| Crystal | Symmetry | System | Theory | Remark | Result | experiment |
|---|---|---|---|---|---|---|
| SnFe3 | P63/mmc | - | PBEsol | - | density of states within about 0.2 eV of the Fermi level 0.642 states/eV per atom; spin polarisation near the Fermi level -8.04 %; largest spin moment on one atom 2.208 μB | ordered moment 2.2 μB (for Fe, saturation magnetisation) |
| Ga2Te3 | R-3m | (11-20) surface, 6.1 Å film | PBEsol | - | density of states within about 0.2 eV of the Fermi level 0.455 states/eV per atom | - |
| Sn3CuO4 | Pmm2 | sheet, 3 layers | PBE+D3+U | doubtful | work function 4.7 eV | - |
| Mo2Ta2CN3 | P3m1 | neutral N vacancy (site 2 of 3), 32-atom cell | PBEsol | - | density of states within about 0.4 eV of the Fermi level 0.388 states/eV per atom | - |